compound & symmetry & expt. & theory & ΔH$_{f}$ [eV atom⁻¹] \\
\hline
RbH$_{2}$PO$_{4}$ & I$\bar{4}$2d, No. 122 & formation enthalpy -1569.7 kJ/mol (298 K) & vdW-DF-cx & -1.88 \\
zircon-type ScPO4 & I41/amd & - & revPBE & -2.70 \\
SbTeI & C2/m, No. 12 & formation enthalpy -55.9 kJ/mol, or -0.193 eV per atom (at 298 K, by electromotive force measurements) & OFR2 & -0.23 \\
MgNb2O6 & Pbcn & formation enthalpy -2576 kJ/mol (powder, DSC heat of reaction of MgO with Nb2O5) & HSE06 & -2.83 \\
MgB$_{4}$ & Pnma, No. 62 & formation enthalpy -105.02 kJ/mol (powder, 298.15 K, equilibrium pressure) & revTPSS & -0.14 \\
WAl$_{4}$ & Cm, No. 8 & - & PET-OMat (a learned potential that was trained on PBE), at its own relaxed structure and not DFT's & -0.14 \\
orthorhombic YFeO$_{3}$ & Pnma, No. 62 & - & r2SCAN+rVV10 & -2.87 \\
Ce$_{7}$Ni$_{3}$ & P6$_{3}$mc, No. 186 & - & r2SCAN & -0.14 \\
NbF$_{5}$ & C2/m, No. 12 & formation enthalpy -1814 kJ/mol (at 298 K, by fluorine combustion calorimetry) & r2SCAN+D3 & -3.33 \\
KAg$_{2}$PS$_{4}$ & I$\bar{4}$2m, No. 121 & - & PBEsol & -0.49 \\
YAl$_{2}$ & Fd$\bar{3}$m, No. 227 & formation enthalpy -160.4 kJ/mol, or -0.5542 eV/atom (Calvet calorimetry) & PBEsol & -0.55 \\
PbCl2-type ThS2 & Pnma & formation enthalpy -626.3 kJ/mol (298 K) & PBEsol & -2.05 \\
Ca4LaO(BO3)3 & Cm & - & PBE & -2.98 \\
AgPd(IO3)3 & P-1 & - & PBE+D3 & -0.29 \\
CsCl-type ScCu & - & - & PBE+D3 & -0.27 \\
rock salt NiO & - & formation enthalpy -244 kJ/mol (298 K) & r2SCAN & -1.18 \\